[PET-OMAD-S (machine-learned potential)] Sc₃CuRh₂Ga₃ (P6̄2m): atomic volume = 16.1 Å³ per atom
[r²SCAN] PbCdSe₂ (P4̄m2): atomic volume = 33.9 Å³ per atom
[rev-vdW-DF2] Nb7Au (P4/mmm), at 16 GPa: atomic volume = 16.7 Å³ per atom
[PET-OMat-S (machine-learned potential)] InGaP2 (Cmmm), at 6 GPa: atomic volume = 22.9 Å³ per atom
[r2SCAN+SOC] Zr₃TaC (Pm3̄m): atomic volume = 18.9 Å³ per atom
[GGA-PBEsol] Ru3ZnSi2 (P4/mmm): atomic volume = 12.6 Å³ per atom
[r²SCAN] Hf₃SnO₈ (I4̄2m), +2.4% isotropic strain within the (001) plane: atomic volume = 11.6 Å³ per atom
[optB86b-vdW] LaCoNiAs₂ (I4̄m2), uniaxially strained by -2% along [001]: atomic volume = 17.0 Å³ per atom
[PET-OMAD-S+D3(BJ) (machine-learned potential)] pyrochlore lutetium titanate (Fd3̄m), uniaxially strained by -0.5% along [001]: atomic volume = 11.2 Å³ per atom
[rMS-RPBEl] MgAgP (P4/nmm): atomic volume = 17.8 Å³ per atom
[r²SCAN] TaHfW₄Mo₂ (P4̄m2): atomic volume = 16.5 Å³ per atom
[MACE-MPA-0 (machine-learned potential)] Ti₄PN₂S (P6̄m2): atomic volume = 12.1 Å³ per atom
[r2SCAN+rVV10] SnS (P3m1): atomic volume = 27.7 Å³ per atom; vs expt.: SnS (Pnma): volume 24.19 Å³/atom (diffraction)
[PET-OMAD-S (machine-learned potential)] Nb₂VRh (P4/mmm): atomic volume = 15.4 Å³ per atom
[rVV10] AuGaSe₂ (P1): atomic volume = 25.4 Å³ per atom
[HSE] MgPtPdSi (F-43m): atomic volume = 14.4 Å³ per atom
[r2SCAN+rVV10] V₆Mo (R3̄), +3% isotropic strain within the (0001) plane: atomic volume = 13.7 Å³ per atom
[SevenNet-l3i5 (machine-learned potential)] Mn₂CoGa (F4̄3m), +2.4% isotropic strain within the (001) plane: atomic volume = 12.6 Å³ per atom
[HSE] NaLaOsH6 (F-43m): atomic volume = 10.9 Å³ per atom
[HSE06+D3(BJ)] Ga₄TeSeS₂ (R3m): atomic volume = 23.5 Å³ per atom
[PET-OMAD-S+D3(BJ) (machine-learned potential)] In₆P₂As₃Sb (Pmm2): atomic volume = 27.3 Å³ per atom
[GGA-PBEsol] TaZrMoP3 (R3): atomic volume = 15.8 Å³ per atom
[r²SCAN] L10 manganese aluminum, uniaxially strained by -1% along [100]: atomic volume = 13.4 Å³ per atom
[LAK] 3C-SiC (F-43m): atomic volume = 10.4 Å³ per atom; vs expt.: volume 10.35 Å³/atom (diffraction)